Calculated properties

Task: estimate the WC result for antifluorite Na2O (at 5 GPa).
Answer: theoretical smallest direct gap 2.308 eV

Q: What does PBEsol give for SrGaGeH (No. 156) (+1% biaxial strain in the (0001) plane)?
A: The theoretical smallest direct gap is 0.200 eV.

Q: What does LDA give for β-SrCN2 (R-3m) (+1.6% biaxial strain in the (0001) plane, other dimensions held)?
A: The theoretical smallest direct gap is 4.148 eV.

Q: What does GW (G₀W₀@PBEsol) give for CaMg2Sb2 (No. 164)?
A: The theoretical smallest direct gap is 1.992 eV.

Q: What does HSE06@PBE give for YAlN2 (No. 156) (+1.5% biaxial strain in the (0001) plane)?
A: The theoretical smallest direct gap is 3.277 eV.

In experiments on unstrained SnS2 (P-3m1), the smallest direct gap is 2.88 eV (optical measurement).
Q: What does r2SCAN+D3(BJ) give for 2H-SnS2 (+2% biaxial strain in the (0001) plane)?
A: The theoretical smallest direct gap is 1.896 eV.

Measurements on unstrained SrSe (Fm-3m) find a smallest direct gap of 4.47 eV (single crystal, optical spectra).
Task: estimate the HSE06@PBE result for rock-salt SrSe (+4.5% shear strain between [001] and [110]).
Answer: theoretical smallest direct gap 3.611 eV

In the lab, AlN (P63mc) shows a band gap of 6.2 eV (2H, 300 K).
Task: estimate the PBE0@PBE result for wurtzite AlN.
Answer: theoretical smallest direct gap 6.174 eV

Q: What does PBEsol give for YScInN3 (No. 107)?
A: The theoretical smallest direct gap is 0.591 eV.

Task: estimate the HSE06@PBE result for ordered Mg0.5Zn0.5S0.5Se0.5 (No. 156) (at 6 GPa).
Answer: theoretical smallest direct gap 3.009 eV

Q: What does HSE06@PBE give for Ba2NH (No. 166) (-1% biaxial strain in the (0001) plane)?
A: The theoretical smallest direct gap is 2.307 eV.

Task: estimate the HSE06 result for half-Heusler HfNiSn (F-43m) (+3.6% biaxial strain in the (001) plane).
Answer: theoretical smallest direct gap 1.244 eV

Q: What does r2SCAN give for MgCN2 (No. 166)?
A: The theoretical smallest direct gap is 5.228 eV.

When ZnO (F-43m) is measured, the band gap is 3.27 eV (zinc blende).
Task: estimate the r2SCAN result for zinc-blende ZnO.
Answer: theoretical smallest direct gap 1.137 eV

Q: What does HSE06 give for B3N2As (I-4m2) (-1.6% biaxial strain in the (001) plane)?
A: The theoretical smallest direct gap is 1.794 eV.

Task: estimate the HSE06@PBE result for NaTaN2 (No. 166).
Answer: theoretical smallest direct gap 3.147 eV